Simulation summary

Calculations on CaNd2Ta2N6 in I4/mmm with r2SCAN meta-GGA (remark: 4f levels left out) yield a theoretical Eg^dir of 0.52 eV. Calculations on Ba3Sc2O6 in I4/mmm, tetragonal with HSE06 hybrid DFT yield a theoretical Eg^dir of 3.42 eV and a theoretical band gap with SOC of 3.42 eV. Calculations on Ba8Mn8O21 in Pm, monoclinic with HSE06 hybrid DFT yield a theoretical Eg^dir of 2.68 eV, a theoretical band gap with SOC of 2.67 eV, a mass per unit volume of 5.95 g/cm^3 and a ΔE vs. competing phases of 0 meV/atom. Calculations on ordered Mg0.25Hg0.25Cd0.5S in I-42m, tetragonal with HSE06 hybrid DFT yield a theoretical Eg^dir of 2.21 eV and a theoretical band gap with SOC of 2.20 eV. With HSE06 hybrid DFT, we obtain for B3 AlSb a theoretical Eg^dir of 2.24 eV. Experimentally, it has a smallest direct gap of 2.2 eV. With HSE06 hybrid DFT, we obtain for La2Ti3O8I2 in Pbcn, orthorhombic a theoretical Eg^dir of 2.99 eV. Calculations on CsTb2CuSe4 in Cmcm, orthorhombic with HSE06 hybrid DFT (remark: 4f levels left out) yield a theoretical Eg^dir of 1.90 eV. With HSE06 hybrid DFT, we obtain for chalcopyrite MgSiAs2 a theoretical Eg^dir of 1.81 eV. Experiment gives it a band gap of 1.83 eV. With HSE06 hybrid DFT, we obtain for ilmenite NaSbO3 a theoretical Eg^dir of 4.86 eV. Experimentally, it has a band gap of 3.6 eV (ilmenite). With HSE06 hybrid DFT, we obtain for Sn2O3 in R-3 a theoretical Eg^dir of 3.50 eV and a theoretical band gap with SOC of 3.20 eV. Calculations on CuVO3 in C2/c, monoclinic with HSE06 hybrid DFT yield a theoretical Eg^dir of 1.51 eV. With HSE06 hybrid DFT, we obtain for Cs2P3 in Fmmm, orthorhombic a theoretical Eg^dir of 1.46 eV. With HSE06 hybrid DFT, we obtain for Ca4MnO5 in I4/m, tetragonal a theoretical Eg^dir of 4.39 eV, a mass per unit volume of 3.72 g/cm^3 and a ΔE vs. competing phases of 24 meV/atom. Calculations on KNbWO6 in Ima2, orthorhombic with r2SCAN+rVV10 yield a theoretical Eg^dir of 3.67 eV. Calculations on Ca2Fe7O11 in C2/m, monoclinic with HSE06 hybrid DFT yield a theoretical Eg^dir of 1.05 eV. With HSE06 hybrid DFT, we obtain for NaLiCdO2 in P3m1 a theoretical Eg^dir of 2.64 eV. With HSE06 hybrid DFT, we obtain for double perovskite Ca2InOsO6 a theoretical Eg^dir of 2.42 eV. With PBE0, we obtain for ScGaO3 in C2/m, monoclinic a theoretical Eg^dir of 6.06 eV and a mass per unit volume of 4.59 g/cm^3. Calculations on InAsS in Pnma, orthorhombic with HSE06 hybrid DFT yield a theoretical Eg^dir of 1.63 eV. With HSE06 hybrid DFT, we obtain for HfGeTe4 in Cmc2_1, orthorhombic a theoretical Eg^dir of 0.76 eV. With HSE06 hybrid DFT, we obtain for orthorhombic LuCrO3 a theoretical Eg^dir of 4.53 eV, a theoretical band gap with SOC of 4.44 eV, a mass per unit volume of 8.60 g/cm^3 and a ΔE vs. competing phases of -27 meV/atom. With HSE06 hybrid DFT, we obtain for Sr2ScRuO6 in C2/m, monoclinic a theoretical Eg^dir of 2.28 eV, a mass per unit volume of 5.52 g/cm^3 and a ΔE vs. competing phases of -54 meV/atom. With HSE06 hybrid DFT, we obtain for CaBi2O5 in Pbca, orthorhombic a theoretical Eg^dir of 1.67 eV. With HSE06 hybrid DFT, we obtain for Ba3Mo2O8 in C2/c, monoclinic a theoretical Eg^dir of 2.19 eV.